Formula & Space group & System & Functional & Remark & Result & measured \\
\hline
ordered Ba₀.₅Sr₀.₅ZrO₃ & P4/mmm & - & PET-MAD-S 1.6 (machine-learned potential) & - & volume per atom 14.5 Å3/atom & - \\
RbLuS₂ & R3̄m & - & DFT (PBE) & - & mass density 5.062 g/cm3; average nearest-neighbor distance 2.877 Å; unit-cell edge length a 4.004 Å; lattice constant c 23.00 Å; mean bond length between the Rb site and its 6 nearest neighbours 3.320 Å & a = 3.991 Å (X-ray diffraction) \\
HfTiO4 & I-4m2 & +2.4% biaxial strain in the (001) plane & DFT (r2SCAN) & - & CBM effective mass 0.81 m₀ & - \\
NaYSeTe & R3m & on the lattice of NaBiSeTe & DFT (PBE) & - & computed min. direct gap 2.317 eV & - \\
K2Be2AsSb & P-6m2 & - & DFT (PBEsol) & without LO-TO splitting & top zone-centre optical mode 586 cm-1 & - \\
ordered Hg₀.₇₅Zn₀.₂₅Te & P4̄m2 & - & DFT-LDA & - & formation energy from the elements -0.19 eV/atom & - \\
In₂PBi & R3m & - & vdW-DF & - & DOS within ~0.2 eV of EF 0.201 states/eV per atom; average band velocity magnitude at EF 3.406 10⁵ m/s & - \\
Cs₂PbO₃ & Cmcm & (001) in-plane biaxial strain of +3%, no out-of-plane cell relaxation & DFT (PBEsol) & - & CBM effective mass 0.43 m₀ & - \\
SnPbGe₂ & P4̄m2 & [001] axis strained uniaxially by -3% & DFT (PBEsol) & - & average lateral strain 1.070 % & - \\
BeO & F-43m & - & DFT (r2SCAN) & - & volume per atom 7.0 Å3/atom & BeO (P63mc): volume 6.90 Å³/atom (diffraction) \\
GeSe₂ & - & 2D slab & hybrid DFT (HSE06) & - & computed min. direct gap 1.136 eV & - \\
Sr₂ZrRuO₆ & I4/m & - & DFT (PBE) & - & frequency of the lowest Γ-point optical mode (negative values denote imaginary frequencies) -47.14 cm-1 & - \\
Cu₃Si & P6̄m2 & - & RPBE & doubtful & average band velocity magnitude at EF 8.348 10⁵ m/s & - \\
Se₅S & P1 & [001] axis strained uniaxially by +1% & rev-vdW-DF2 & - & directionally averaged hole effective mass (harmonic mean) 0.330 m₀; E(ε) − E(0) 0.311 meV/atom; uniaxial stress σ (positive in tension) 0.452 GPa & - \\
PbAs₂S₂Te₂ & R3̄m & - & rVV10 & - & volume per atom 27.0 Å3/atom & - \\
LaLuAl2O6 & I-42m & - & mBJ & doubtful & directionally averaged hole effective mass (harmonic mean) 1.387 m₀ & - \\
Ti3Nb3Al2C4 & P3m1 & - & DFT (PBEsol) & - & DOS within ~0.4 eV of EF 0.360 states/eV per atom & - \\
Y₃TlZnP₄ & P4̄3m & - & DFT (r2SCAN) & without LO-TO splitting & top zone-centre optical mode 307 cm-1 & - \\
PbZrNSb & P3m1 & at the lattice parameters of PbZrNAs & DFT (PBE) & - & average nearest-neighbor distance 2.424 Å; mean first-shell distance ⟨R⟩ for the Sb site 2.899 Å & - \\
K3Mn2Cl7 & I4/mmm & - & DFT (PBE) & - & net spin moment 0.83 μ_B/atom & - \\
AlB2-type YB₂ & - & -2% biaxial strain parallel to (0001) & PET-MAD-S 1.6 (machine-learned potential) & - & volume per atom 11.8 Å3/atom & unstrained YB2 (P6/mmm): volume 12.12 Å³/atom (diffraction) \\
Nowotny–Juza LiZnN & - & - & HSE06@PBE & - & computed min. direct gap 1.923 eV & band gap 1.91 eV (at an unstated temperature) \\
Li6BiAs & P4/mmm & - & DFT (r2SCAN) & - & formation energy from the elements -0.68 eV/atom & - \\
Zr₆MnTe₂ & P6̄2m & -1.5% biaxial strain parallel to (101̄0) & DFT (PBE) & - & lattice constant c 3.583 Å; mass density 7.513 g/cm3; average nearest-neighbor distance 2.806 Å; minimum first-shell coordination distance d_min of Zr 2.601 Å; distance from Zr to its farthest first-shell neighbor 3.583 Å; lattice strain perpendicular to the (101̄0) planes 1.399 % & - \\